First-principles data

formula, symmetry, system, measured, method, remark, result
CrPdFe3Ni, #160, -, -, GGA-PBEsol, doubtful, formation energy 0.07 eV/atom
BaAg2As2, #139, on the lattice of BaAg2Si2, -, r2SCAN meta-GGA, without LO-TO splitting, highest zone-center phonon frequency 241 cm-1
P2Te2SeS, #2, -, -, r2SCAN meta-GGA, doubtful, mean electron effective mass 0.66 m_e
SrPt3Tl2, #191, -, -, GGA-PBEsol, -, volume 21.2 Å³/atom
BaZn2PtAu, #107, -, -, rMS-RPBEl, -, formation energy -0.54 eV/atom
YHfGe, #129, -, -, PET-OMAD-S (machine-learned potential), -, formation energy -0.75 eV/atom
NaH2N, #113, -0.5% biaxial strain in the (001) plane, -, DD-RSH-CAM, -, calculated band gap 6.13 eV
TiTa3, #129, on the lattice of TiV3, -, HSE06 hybrid DFT, -, density of states within about 0.2 eV of the Fermi level 0.995 states/eV per atom
Mg2Zn3O5, I-4m2, -2% biaxial strain in the (001) plane, -, GGA-PBEsol, without LO-TO splitting, highest zone-center phonon frequency 632 cm-1
Ti5Cu, Cmmm, -, -, MACE-MPA-0 (machine-learned potential), doubtful: it relaxed to a cell whose proportions differ from the given one's by over 8%, shear modulus (Hill average) 32.03 GPa; Young's modulus (Hill average) 87.08 GPa; Poisson's ratio (Hill average) 0.359; longitudinal speed of sound in a polycrystal 5.286 km/s; transverse speed of sound in a polycrystal 2.476 km/s; elastic Debye temperature 329.0 K
LuZnPO, #166, -, -, GGA-PBEsol, -, formation energy -1.86 eV/atom
ZB indium(III) phosphide, -, -2% biaxial strain in the (110) plane, unstrained InP (F-43m): volume = 25.03 Å³/atom (diffraction), HSE06 hybrid DFT, -, volume 25.0 Å³/atom